Simulation summary

## CaCd2S3 [Cmmm], on the lattice of SrCd2S3
WC results
density of states within about 0.2 eV of the Fermi energy: 0.175 states/eV per atom

## monoclinic Pt4Ni4GeSi7 [No. 6], -3.6% (001) biaxial strain, out-of-plane dimension fixed
GGA-PBE results
density of states within about 0.4 eV of the Fermi energy: 0.301 states/eV per atom
strain energy: 49.21 meV atom⁻¹
direction-averaged in-plane stress σip (positive for tension): -17.03 GPa

## 14H-silicon carbide
DFT-LDA results
calculated VBM–CBM gap: 1.83 eV
lab value: SiC (6H, P63mc): band gap 2.86 eV (300 K)

## monoclinic divanadium hydride [No. 12], +3% isotropic strain within the (001) plane
AM05 results
density of states within about 0.2 eV of the Fermi energy: 0.712 states/eV per atom
mean Fermi velocity ⟨vF⟩: 3.375 10⁵ m/s

## Ta2Nb4C3 [P-3m1], -1.5% uniaxial strain along [1-100]
LAK results
calculated VBM–CBM gap: 0.00 eV

## Cd4S2SeTe [P3m1]
SevenNet-0+D3(BJ) (machine-learned potential) results
minimum optical phonon frequency ω_min at the Γ point (imaginary modes negative): 22.59 1/cm

## hexagonal YHf2Zr [No. 187], at 1.5 GPa
LAK results
volume per atom: 25.5 Å3/atom

## monoclinic Sn2Ge3Se2Te3 [No. 8], +1.5% isotropic strain within the (001) plane
GGA-PBEsol results
unit-cell edge length a: 22.30 angstrom
b-axis length: 4.241 angstrom
unit-cell edge length c: 6.029 angstrom
density: 6.069 g/cc
mean nearest-neighbour (NN) spacing: 2.769 angstrom
minimum first-shell distance around Sn: 2.813 angstrom

## InGaAl2P4 [P3m1], +3% biaxial strain in the (0001) plane
PET-OMat-S (machine-learned potential) results
minimum optical phonon frequency ω_min at the Γ point (imaginary modes negative): 56.72 1/cm

## cuprite (dicopper oxide), +0.8% isotropic strain within the (001) plane
CHGNet 0.3.0 (machine-learned potential) results
remark: without LO-TO splitting
highest-frequency Γ mode without LO–TO splitting: 528 1/cm
lab value: unstrained Cu2O (cuprite, Pn-3m): highest zone-centre phonon 605 cm⁻¹ (single crystal, infrared reflectance with Kramers-Kronig transformation)

## KSbO3 [Pnma], -1.2% biaxial strain in the (100) plane
GGA-PBEsol results
volume per atom: 12.4 Å3/atom
lab value: unstrained KSbO3 (R-3): volume 15.11 Å³/atom (diffraction)

## tetragonal BaMnSb2 [No. 139], -2.4% isotropic strain within the (001) plane
MACE-MPA-0 (machine-learned potential) results
remark: not the ground state
strain energy: 7.180 meV atom⁻¹
direction-averaged in-plane stress σip (positive for tension): -1.599 GPa

## tetragonal K3CrF7 [No. 127], spin-unpolarized
vdW-DF2 results
volume per atom: 16.1 Å3/atom

## Na4HgTl3 [P-4m2]
GGA-PBE results
volume per atom: 27.3 Å3/atom

## monoclinic Al7N2P3As2 [No. 8]
GGA-PBEsol results
calculated minimum vertical band gap: 0.842 eV

## rhombohedral Ga5AlP6 [No. 146]
PBE0@PBE results
calculated VBM–CBM gap: 2.80 eV

## Sc3PO7 [R3m]
MACE-MPA-0 (machine-learned potential) results
minimum optical phonon frequency ω_min at the Γ point (imaginary modes negative): 47.23 1/cm

## orthorhombic ordered GaP0.75Sb0.25 [No. 38]
GGA-PBE results
enthalpy of formation: -0.29 eV/atom

## orthorhombic PtPdSi2 [No. 26]
GGA-PBEsol results
volume per atom: 14.8 Å3/atom

## MgTaNbO6 [P-421m]
GGA-PBEsol results
enthalpy of formation: -2.84 eV/atom

## orthorhombic PdCo2Si6 [No. 71]
GGA-PBEsol results
enthalpy of formation: -0.50 eV/atom

## CsCl-type LuIr, -0.5% isotropic strain within the (001) plane
r2SCAN meta-GGA results
density: 16.43 g/cc
mean nearest-neighbour (NN) spacing: 2.889 angstrom
minimum first-shell distance around Ir: 2.889 angstrom
distance from Ir to its farthest first-shell neighbor: 2.889 angstrom
lattice strain Δd/d0 of the (001) planes: 0.412 %

## orthorhombic BST50 [No. 38], at 2 GPa
GGA-PBEsol results
electron band mass: 0.59 m0

## VHI [P63/mmc]
MACE-MPA-0 (machine-learned potential) results
volume per atom: 23.6 Å3/atom